Calculated properties

We ran DFT-r2SCAN on SnTe3 in P21/m and found that its theoretical band gap is 0.0 eV. When NaSr7Ti6Ir2O24 in P1 is calculated with DFT-HSE06, the theoretical band gap is 0.8 eV. When HoTa3O9 in P21/m (gap: HSE06, wavelength: 589, thickness: 500) is calculated with r²SCAN with independent particles and HSE06's gap, at 589 nm (remark: 4f levels left out), the refractive index at 589 nm, if that lies below the direct gap is 2.18 and the birefringence at 589 nm, if that lies below the direct gap is 0.084. We ran DFT-r2SCAN on a neutral missing Ag atom (v_Ag) in AgIrS2 in #11 (in the silver-rich limit) and found that its formation energy is 0.8 eV. When ScMgIn in P-62m is calculated with DFT-r2SCAN, the shear modulus is 44 GPa and the Young's modulus is 107 GPa. When YBO3 (yttrium borate) in #14 is calculated with r²SCAN+rVV10, the formation energy is -3.4 eV per atom. We ran DFT-r2SCAN on the (102) surface of TiCoNi2 in Amm2 and found that its surface energy is 2.6 J/m². We ran DFT-HSE06 on KGeTaO5 in #15 and found that its volume is 14 Å³ per atom. Experimentally, KGeTaO5 (Pna21) has a volume of 15.31 Å³/atom (diffraction). We ran r²SCAN+rVV10 on Fe5Ni7 in #12 and found that its elongation of the equilibrium shape is 1.01, its flatness of the equilibrium shape is 1.009, its mean surface energy of the equilibrium shape is 2.67 J/m², its formation energy of a 5 nm particle is 0.166 eV per atom and its sphericity of the equilibrium shape is 0.95. We ran DFT-r2SCAN on SrRhSb in #62 and found that its bulk modulus is 72 GPa. We ran a search for surface states (r²SCAN) on Cu4In3AlSe8 in #1 (remark: may differ on a face or cut of like energy) and found that its theoretical reach of empty surface states into the gap is 0.00 eV, its theoretical reach of filled surface states into the gap is 0.00 eV and its theoretical part of the gap that surface states fill is 0.00 eV. We ran the study of doping limits (r²SCAN+rVV10, against HSE06's band edges) on Cd4BeTe5 in I-4 and found that its n-type doping limit below the conduction-band bottom is 0.20 eV, its p-type doping limit above the valence-band top is -0.37 eV and its lower doping limit is -0.37 eV. When NaAg7Al8O16 in #187 is calculated with DFT-HSE06, the magnetic moment is 0.0 μB per atom. When the Ba3Pb2S7(001) surface in #14 is calculated with r²SCAN+rVV10, the surface energy is 0.4 J/m². When Lu3SbO7 in Cmcm is calculated with G₀W₀@r²SCAN, the theoretical band gap by G0W0 is 5.17 eV. We ran DFT-r2SCAN on the Zr2Ge(001) surface in #140 and found that its work function is 4.2 eV. When BaTe2 in I4/mcm is calculated with optB88-vdW, the volume is 39 Å³ per atom. When the HgPb3(001) surface in #123 is calculated with DFT-r2SCAN, the surface energy is 0.3 J/m². We ran HSE06+D3 on CdInAsS in #160 and found that its volume is 26 Å³ per atom. We ran r²SCANh on Lu7TiTa8O32 in #5 and found that its volume is 12 Å³ per atom. When the (211) surface of ScB4 in P4/mbm is calculated with DFT-r2SCAN, the surface energy is 1.9 J/m². We ran DFT-r2SCAN on the (102) surface of Ti3VMo in C2/m and found that its work function is 3.4 eV. When an interstitial Cl atom (Cl_i) in Y2MoO6 in #15 is calculated with the study of a defect (r²SCAN, against HSE06's band edges), the defect's formation energy in mid-gap, under the growth that favours it is 3.95 eV and the interstitial's formation energy in mid-gap, from its element is 2.75 eV. When Ca5Pb3 in #193 is calculated with DFT-r2SCAN, the density is 5.15 g/cm³, the energy above competing phases is 25 meV/atom, the cohesive energy is 3.04 eV/atom and the states at Fermi level is 0.73 per eV per atom. We ran DFT-HSE06 on CrUO4 (chromium uranate) in #60 and found that its theoretical band gap is 3.5 eV. We ran DFT-r2SCAN on ZnGeAsP in #24 and found that its static permittivity that screens a point charge is 13.4. We ran B3LYP on sulvanite-type copper niobium sulfide and found that its formation energy is -0.8 eV per atom. We ran DFT-r2SCAN on the (010) surface of Ti3MoIr in Cmcm and found that its work function is 3.6 eV. We ran r²SCAN+U+rVV10 on cubic strontium fluoride and found that its volume is 16 Å³ per atom. Experimentally, SrF2 (Fm-3m) has a volume of 16.26 Å³/atom (diffraction). We ran r²SCAN+rVV10 on BeSnSb2 in #122 and found that its energy of the cheapest swap of two unlike atoms is 0.77 eV. We ran DFT-PBEsol on Zr2Ga3 in #43 and found that its bulk modulus is 124 GPa. When HfTi2N2 in #71 is calculated with DFT-r2SCAN, the magnetic moment is 0.0 μB per atom.